Computed values

ZnHgAs2P2 (space group C2) (1 + 1 superlattice) was studied in GGA-PBEsol, where its volume equals 21.4 Å³/atom.
La2Au2AlInGa4 (space group Pmm2, #25) ((2+2) SL) was studied in MACE-MPA-0 (machine-learned potential), where its volume equals 21.9 Å³/atom.
Within r²SCAN, VIrNiSi3 (space group R3m, #160) is found to have a volume of 14.3 Å³/atom.
In the lab, CdTe (F-43m) shows a volume of 34.01 Å³/atom (diffraction). Within GGA-PBEsol, rock-salt CdTe (space group Fm-3m, #225) is found to have a volume of 27.0 Å³/atom.
Experimentally, NbN (P63/mmc) has a volume of 10.55 Å³/atom (diffraction). delta′-NbN (space group P6_3/mmc, #194) was studied in HSE, where its volume equals 10.4 Å³/atom.
When VPt (P4/mmm) is measured, the volume is 14.08 Å³/atom (diffraction). L10 VPt was studied in MACE-MPA-0 (machine-learned potential), where its volume equals 14.3 Å³/atom.
MoN2 (space group P-6m2, #187) was studied in GGA-PBEsol, where its volume equals 9.3 Å³/atom.
Within r²SCAN, Zr3Ru2Ir (space group P4/mmm, #123) is found to have a volume of 17.5 Å³/atom.
CoNi3S4 (space group P-43m, #215) was studied in rVV10, where its volume equals 16.8 Å³/atom.
Within HSE, Sn3SSeTe (space group Imm2) is found to have a volume of 28.5 Å³/atom.
Within HSE, Li2TaNbO4 (space group P-6m2) (3 + 3 superlattice) is found to have a volume of 9.4 Å³/atom.
HfTiGe (space group P4/nbm) (2 + 2 superlattice) was studied in GGA-PBEsol, where its volume equals 17.4 Å³/atom.